First-principles data

GaS (gallium(II) sulfide) (space group No. 160) by PBE+D3(BJ) => cell volume per atom 21.4 Å³/atom [measured: GaS (P63/mmc): volume = 21.57 Å³/atom (diffraction)]
Ba4CaO5 (space group No. 139) by PBE => cell volume per atom 20.8 Å³/atom
As4SeS (space group No. 7) by rev-vdW-DF2 (remark: doubtful) => density of states N(E) averaged over approximately E_F ± 0.4 eV 0.368 states/eV per atom
Zr2HfO6 (space group No. 164) by PBE => unit-cell parameter a 3.613 angstrom, c-axis lattice parameter 8.851 angstrom, calculated density 7.583 g cm⁻³, average nearest-neighbour interatomic distance 2.209 angstrom, smallest first-neighbour distance of oxygen 2.202 angstrom, longest O bond length in the first coordination shell 2.220 angstrom
Ga2SeTe2, two-dimensional crystal, on the lattice of Sb2SeTe2 by LDA => density of states N(E) averaged over approximately E_F ± 0.2 eV 0.680 states/eV per atom
TaNb2C3 (space group No. 71), -1% biaxial strain in the (001) plane by LDA => unit-cell parameter a 3.096 angstrom, b-axis lattice constant 4.377 angstrom, c-axis lattice parameter 9.447 angstrom, calculated density 10.45 g cm⁻³, average nearest-neighbour interatomic distance 2.189 angstrom, smallest first-neighbour distance of tantalum 2.189 angstrom
SnGeSiSe6 (space group No. 3) by PBEsol+D3(BJ) => calculated min. direct gap 0.232 eV
PrCrB4 (space group No. 55) by PBE => unit-cell parameter a 6.067 angstrom, b-axis lattice constant 11.74 angstrom, c-axis lattice parameter 3.570 angstrom